## rhombohedral CaIn2CdCl6 (R3)
hybrid DFT (HSE06) results
remark: doubtful: two programs disagree under PBEsol
computed bandgap energy: 4.40 eV

## orthorhombic Mg2LaRh (Cmcm)
hybrid DFT (HSE06) results
computed bandgap energy: 0.00 eV

## orthorhombic AuLiS (Cmcm)
hybrid DFT (HSE06) results
computed bandgap energy: 2.34 eV

## monoclinic GaAl4BP6 (Cm)
DFT (LDA) results
computed bandgap energy: 1.01 eV

## rhombohedral Pd2Fe3Ni2 (R3m)
DFT (r2SCAN) results
computed bandgap energy: 0.00 eV

## monoclinic W2Mo2P5As3 (Cm), P = 1.5 GPa
DFT (r2SCAN) results
computed bandgap energy: 0.00 eV

## TiTa2Ge2 (P4/mbm), +2.25% shear strain between [001] and [100]
DFT-PBEsol results
computed bandgap energy: 0.00 eV

## hexagonal CoNi3 (P-6m2), +1.5% isotropic strain within the (0001) plane
PBEsol+DMFT results
computed bandgap energy: 0.00 eV

## cubic Kr (Fm-3m)
r2SCAN+D4 results
computed bandgap energy: 8.04 eV
expt.: Kr (solid, Fm-3m): band gap 11.6 eV (single crystal)

## rhombohedral SnS2 (R-3m)
hybrid DFT (HSE06) results
computed bandgap energy: 2.18 eV
expt.: SnS2 (hexagonal, P-3m1): band gap 2.22 eV (300 K)

## GaTaO4 (P1)
hybrid DFT (HSE06) results
computed bandgap energy: 4.63 eV
expt.: GaTaO4 (P2/c): band gap 4.61 eV (powder, diffuse reflectance)

## cubic Cs2LiBiCl6 (Fm-3m), in the Cs2LiInCl6 lattice
MS1 results
computed bandgap energy: 3.93 eV

## La2MnIr4As3 (P-4m2)
hybrid DFT (HSE06) results
remark: not the ground state
computed bandgap energy: 0.00 eV

## PbMnWO6 (P312), spins parallel
hybrid DFT (HSE06) results
computed bandgap energy: 2.03 eV

## hexagonal GdLaO3 (P63/mmc)
TPSSh results
computed bandgap energy: 3.49 eV

## trigonal MgZn2O3 (P3m1), -1.2% [11-20] uniaxial strain
GW (G0W0 from r2SCAN) results
computed bandgap energy: 3.02 eV
expt.: MgZn2O3 (alloy, P63mc): band gap 3.99 eV (film, optical transmission)

## tetragonal TiS (I41md)
PBEsol+DMFT results
computed bandgap energy: 0.00 eV

## Cd2Zn3Se5 (I-4m2), +1.2% biaxial strain in the (001) plane
hybrid DFT (HSE06) results
computed bandgap energy: 1.85 eV

## orthorhombic Bi3Sb2Se (Immm)
hybrid DFT (HSE06) results
computed bandgap energy: 0.00 eV

## monoclinic Fe2Co2Cu5Au3 (Cm), -1% isotropic strain within the (001) plane
DFT (r2SCAN) results
computed bandgap energy: 0.00 eV

## R-phase BiFeO3, strained +1.8% in shear between [0001] and [11-20]
DFT (r2SCAN) results
computed bandgap energy: 1.92 eV

## monoclinic La2TaNbO8 (P2), strained +0.75% in shear between [100] and [010]
AM05 results
computed bandgap energy: 3.48 eV

## cubic Rh7Zn (Fm-3m)
hybrid DFT (HSE06) results
computed bandgap energy: 0.00 eV

## tetragonal BaMgTe2 (P4/mmm)
DFT (r2SCAN) results
computed bandgap energy: 0.29 eV